First-principles data

vdW-DF3-opt2 run on cubic VO (remark: in its own antiferromagnetic order) finished: net magnetization = 0.0 μB per atom
HLE17 run on In4Te3 [Pnnm], on the r2SCAN+rVV10 structure finished: calculated band gap = 0.3 eV [observed: band gap 0.46 eV]
vdW-DF3-opt2 run on rhombohedral Li3Al2 [No. 166] finished: V/N = 16 Å³ per atom
PBEsol run on orthorhombic NdFeO3 [No. 62] (remark: in its own antiferromagnetic order; 4f moments left out) finished: net magnetization = 0.0 μB per atom